Calculated properties

At the SCAN level, FeNiTlTeS (C222₁, #20) (remark: not the ground state; doubtful: it includes the strain energy of another functional's geometry) shows a formation energy of -0.23 eV atom⁻¹. At the r2SCAN+D3(BJ) level, silver replacing cadmium in CdZnS₂ (P3m1, #156) (1 out of 9) (remark: doubtful: the moment doesn't fit the electron count, so bands are partly filled on this k-mesh) shows a cell spin magnetic moment of 0.701 Bohr magnetons and a largest local spin magnetic moment μ_spin of 0.124 Bohr magnetons. According to r2SCAN meta-GGA, a Cd₂HgSTe₂(010) slab (Imm2, #44) (slab thickness = 8.9 Å) has a surface energy γ of 0.22 J m⁻². According to DFT (PBEsol), a neutral B vacancy in BaInBO3F2 (P-62c) (48-atom cell, from the pure elements) has a defect formation enthalpy ΔH_f of 10.72 eV. According to DFT-LDA, a 2D form of alpha-GeS (4-layer-thick film) has a m_h* (harmonic average over directions) of 0.340 m_0. According to DFT-LDA, a 2D form of Hf₃SSe₅ (R3, #146) (1L) has an electron affinity χ of 5.25 eV. At the DFT (PBEsol) level, a neutral nickel antisite on the antimony site in half-Heusler ScNiSb (simulation box of 24 atoms) (remark: doubtful) shows a cell spin magnetic moment of 0.926 Bohr magnetons and a largest local spin magnetic moment μ_spin of 0.470 Bohr magnetons. According to r2SCAN meta-GGA, LiHS (Pmc21) has a lattice parameter a of 6.081 Å, a b of 3.921 Å and a c-axis length of 7.834 Å. In experiments on LiHS (Pmc21), a = 6.149, b = 3.938, c = 7.834 Å (diffraction, on the paper's own axes). At the DFT (PBE) level, a (10-10) film of AuCdSn2 (about 12 Å thick (on the ordered crystal's own axes), with Sb for the outermost Sn) (remark: doubtful) shows a density of states N(E) averaged over approximately E_F ± 0.2 eV of 0.424 states/eV per atom. According to PET-OMAD-S+D3(BJ) (machine-learned potential), HfZrS4 (C2/m) has an average volume per atom of 20.3 Å³ per atom. At the DFT (PBEsol) level, Ga3As2Sb (Cc) shows a formation energy of -0.23 eV atom⁻¹. According to rVV10, a neutral missing chlorine atom (site 1 of 3) in PaCl₅ (C2/c, #15) (36-atom supercell, Pa-rich conditions) has a defect formation enthalpy ΔH_f of 0.06 eV. At the PET-OMAD-S (machine-learned potential) level, a PtPdSi₂(010) slab (Pmc2₁, #26) (slab thickness = 6.1 Å) shows a surface energy γ of 2.12 J m⁻². According to r2SCAN meta-GGA, a zincblende SnC(110) slab (F4̄3m, #216) (8.9 Å film with H-terminated surfaces) has a VBM depth below vacuum of 4.66 eV. According to DFT (PBE), a fct CoPt(110) slab (slab thickness = 5.6 Å) has a theoretical band gap of 0.00 eV. In the lab, bulk CoPt (phase not stated) shows a band gap of 0 eV (metallic, no gap). At the DFT (PBE) level, a (100) surface slab of Na₂Au₃ (≈7 Å thick, Au → Ag substitution at the outermost Au sites) shows an E_vac − E_F of 3.70 eV. According to DFT (PBEsol), TaNb₄VN₆ (P6̄, #174) has a formation energy of -1.31 eV atom⁻¹. At the HSE06@PBE level, a GaAlN₂(100) slab (Pmn2₁, #31) (slab thickness = 6.3 Å) shows a theoretical band gap of 3.60 eV. At the DFT (PBE) level, a Ta₂Nb₂CN₃(112̄0) slab (P3m1, #156) (slab thickness = 6.0 Å) shows a ⟨d_NN⟩ of 2.108 Å, a z_max − z_min of the slab's atomic positions of 4.330 Å and a closest atom–atom distance of 2.025 Å. According to HSE06@PBE, Cd₂Zn₃S₅ (Cm, #8) has a theoretical largest gap near E_F of 2.255 eV and a theoretical occupied-unoccupied gap of 2.255 eV. At the MACE-MPA-0+D3(BJ) (machine-learned potential) level, a neutral missing sulfur atom (next to 3 Hg and 1 Mg) in MgHgS₂ (R3m, #160) (28-atom simulation cell, with respect to the elemental phases) shows a defect formation enthalpy ΔH_f of 1.77 eV. According to revPBE+D3(BJ), a neutral Au interstitial in AuAg9In2 (P4/mmm) (24-atom cell, from the pure elements) (remark: doubtful: it includes the strain energy of another functional's geometry) has a defect formation enthalpy ΔH_f of 3.71 eV. At the DFT (PBEsol) level, scheelite-type PbWO₄ (I4₁/a, #88) shows a density ρ of 8.499 g cm⁻³, a ⟨d_NN⟩ of 1.932 Å, a lattice parameter a of 5.465 Å, a c-axis length of 11.91 Å and an average bond length from W to its 4 closest atoms of 1.800 Å. Measurements on PbWO4 (I41/a) find a density of 8.411 g/cm³ (stolzite, tetragonal, X-ray) and a = 5.451, c = 12.034 Å (scheelite type). At the PBE+D3(BJ) level, a 2D form of Sb₂S₂BrI (Pmn2₁, #31) (1L) shows a VBM depth below vacuum of 5.64 eV. According to PW91, a PbSiC₂(112̄0) slab (P3m1, #156) (slab thickness = 5.1 Å) has an electron affinity χ of 4.17 eV. According to DFT (PBEsol), Ta₃SiC₄ (P4̄3m, #215) has a density of states N(E) averaged over approximately E_F ± 0.4 eV of 0.539 states/eV per atom. At the vdW-DF-cx level, the (11-20) surface of LiAlPI (R3m) (6.3 Å film) (remark: doubtful: the cells may differ in a second way, such as a distortion that only some of them made, so their differences needn't come from the stated change) shows an electron affinity χ of 3.48 eV. According to DFT (PBE), the (100) surface of ScNbSi2 (Pmn21) (5.5 Å film) (remark: doubtful: it includes the strain energy of another functional's geometry) has a surface energy γ of 1.74 J m⁻². At the DFT (PBEsol) level, a sheet of BiSbI6 shows a formation energy of -0.63 eV atom⁻¹. According to r2SCAN meta-GGA, strontium replacing potassium in KHg₂ (Imma, #74) (1 out of 8) has a substitution energy E_sub of -0.54 eV. According to HSE06@PBE, HgIn₂Se₄ (C2, #5) has a theoretical band gap of 1.32 eV. When HgIn2Se4 (I-4) is measured, the band gap is 1.58 eV (experimental column of Table 2). According to DFT (PBE), Ga₄As₃P (P4̄3m, #215) has a density ρ of 4.831 g cm⁻³, a ⟨d_NN⟩ of 2.438 Å, a lattice parameter a of 5.685 Å, an average bond length from As to its 4 closest atoms of 2.478 Å and an average bond length from P to its 4 closest atoms of 2.415 Å.